First-principles data

Ta2NbC3 (space group P-3m1) by r²SCAN+D3(BJ) => volume 11 Å³ per atom
Ba2SnTiO6 (space group P4/mmm), started as P4/mmm by r2SCAN => volume 13 Å³ per atom
cubic CdF₂ by rev-vdW-DF2 => volume 14 Å³ per atom [observed: volume 13.03 Å³/atom (diffraction)]
SnGeC₆ (space group P4̄2m) by PET-OMat-S (machine-learned potential) => volume 10 Å³ per atom
MgGeN₂ (space group P6̄m2) by r²SCAN+D3(BJ) => volume 11 Å³ per atom
ZrSiO₄ (space group F4̄3m) by PBE => volume 24 Å³ per atom [observed: ZrSiO4 (I41/amd): volume 10.99 Å³/atom (diffraction)]
NiPtFeCr (space group Pmm2), +0.75% biaxial strain parallel to (100) by PBEsol => volume 12 Å³ per atom
VRbO₂ (space group P4/mmm) by MACE-MPA-0 (machine-learned potential) => volume 15 Å³ per atom